How well do first-principles methods describe C3H6ON2 (I41/a)?

Volume. Calculations give 7.67 Å³/atom with r2SCAN+rVV10. Measurements give 7.97 Å³/atom (100 K, diffraction).